Calculations on VSi2 (space group F222, No. 22) with r2SCAN yield a shear modulus of 156 GPa and a Young's modulus of 366 GPa. As measured, VSi2 (P6222) has a shear modulus of 147.9 GPa (single crystal, Hill average of measured single-crystal elastic constants) and a Young's modulus of 331 GPa.
Calculations on Zr3TaC4 (space group Cmmm) with r2SCAN yield a shear modulus of 197 GPa and a Young's modulus of 471 GPa.
Calculations on Mg2PbAs2 (space group P6_3/mmc, No. 194) with r2SCAN+rVV10 yield a shear modulus of 23 GPa and a Young's modulus of 60 GPa.
Calculations on Y3CN (space group C2/m, No. 12) with r2SCAN yield a shear modulus of 65 GPa and a Young's modulus of 159 GPa.